Computed values

formula	space group	system	expt.	method	remark	result
CuGeSb2Te5	No. 156	-	-	vdW-DF-C09	doubtful: it includes the strain energy of another functional's geometry	E_form -0.05 eV/atom
WTiTe8	No. 89	-	-	GGA-PBE	without LO-TO splitting	maximum zone-center phonon frequency (no LO-TO splitting) 226 1/cm
TaWN2	Pmm2	+3% biaxial strain in the (010) plane	-	PET-OMat-S (machine-learned potential)	-	strain energy Es 38.74 meV/atom; mean in-plane stress σ∥ (positive = tensile) 18.28 GPa
AlSb	F-43m	-0.8% biaxial strain in the (001) plane	unstrained AlSb (F-43m): volume = 28.86 Å³/atom (diffraction)	GGA-PBEsol	-	atomic volume 29.0 Å³/atom
ScPO4	No. 82	-	-	GGA-PBEsol	-	E_form -2.91 eV/atom
ordered W0.5Mo0.5Se2	-	freestanding sheet, -1% biaxial strain in its plane	-	PW91	-	E_vac − E_VBM 5.21 eV
ScYSi2O7	No. 15	C2 order with 33% unlike pairs	-	MACE-MPA-0 (machine-learned potential)	-	bulk modulus K 146 GPa
MoSnSSe3	No. 156	-	-	PBE+D3(BJ)	-	density of states N(E) averaged over approximately EF ± 0.2 eV 0.343 states/eV per atom
ZrGeSiO6	No. 3	on the lattice of TiGeSiO6	-	mBJ	doubtful	effective mass of electrons 4.48 m₀
Al8CuNi6Pt	No. 47	-1% uniaxial strain along [001]	-	GGA-PBE	-	density of states N(E) averaged over approximately EF ± 0.4 eV 0.351 states/eV per atom
AgCaP	No. 189	+1.5% uniaxial strain along [0001], other dimensions held	-	GGA-PBE	-	average nearest-neighbour interatomic distance 2.772 Å; min. P–1NN distance 2.689 Å; longest center-to-vertex distance in the P coordination polyhedron 3.017 Å
Ca2P	No. 166	-1.5% biaxial strain in the (0001) plane	-	r2SCAN+D3(BJ)	-	density of states N(E) averaged over approximately EF ± 0.2 eV 0.471 states/eV per atom; average Fermi velocity 3.697 10⁵ m/s; strain energy Es 3.933 meV/atom; mean in-plane stress σ∥ (positive = tensile) -1.214 GPa
Sn2Ni2Cu3Ag	No. 160	-	-	GGA-PBE	-	a-axis lattice constant 4.370 Å; lattice parameter c 21.50 Å; mass density 9.151 g/cm^3; average nearest-neighbour interatomic distance 2.613 Å; min. Sn–1NN distance 2.611 Å; longest center-to-vertex distance in the Sn coordination polyhedron 3.229 Å
fcc Cu	-	at 9 GPa	Cu (Fm-3m) at ambient pressure: volume = 11.83 Å³/atom (diffraction)	PET-OMAD-S (machine-learned potential)	-	atomic volume 10.7 Å³/atom
Heusler Ni2MnGe	-	at 7.5 GPa	-	LDA	-	calculated VBM–CBM gap 0.00 eV
Ni12Co4La7	No. 121	-	-	GGA-PBE	-	net spin moment 0.16 μB/atom
rhombohedral WS2	-	-4.5% biaxial strain in the (0001) plane, other dimensions held	-	GFN1-xTB (tight binding)	-	strain energy Es 58.51 meV/atom; mean in-plane stress σ∥ (positive = tensile) -13.60 GPa
AlGaInP3	No. 44	+2% biaxial strain in the (001) plane	-	GGA-PBE	-	longest center-to-vertex distance in the Al coordination polyhedron 2.418 Å; ε⊥ (normal to the (001) plane) -1.952 %
Mg4GeSnO8	P3m1	-	-	LAK	doubtful: it includes the strain energy of another functional's geometry	E_form -2.45 eV/atom
SnCdSSe	No. 38	at 6 GPa	-	GGA-PBEsol	-	density of states N(E) averaged over approximately EF ± 0.2 eV 0.211 states/eV per atom; average Fermi velocity 5.973 10⁵ m/s
ZnS	No. 194	-	ZnS (10-layer polytype, P63mc): volume = 19.76 Å³/atom (diffraction)	CHGNet 0.3.0 (machine-learned potential)	-	atomic volume 16.8 Å³/atom
SnCdSi2O7	No. 5	-0.75% biaxial strain in the (001) plane	-	PBE0@PBE	-	calculated VBM–CBM gap 5.13 eV
Nb2Pd3S8	No. 55	-1.5% biaxial strain in the (001) plane	-	GGA-PBE	-	a-axis lattice constant 10.63 Å; unit-cell edge length b 14.69 Å; lattice parameter c 3.490 Å; mass density 4.643 g/cm^3; average nearest-neighbour interatomic distance 2.370 Å; min. Pd–1NN distance 2.337 Å
WZrHfC	No. 187	-3% uniaxial strain along [0001]	-	r²SCAN	-	a-axis lattice constant 3.151 Å; lattice parameter c 15.00 Å; mass density 11.99 g/cm^3; average nearest-neighbour interatomic distance 2.408 Å; min. Zr–1NN distance 3.041 Å; longest center-to-vertex distance in the Zr coordination polyhedron 3.181 Å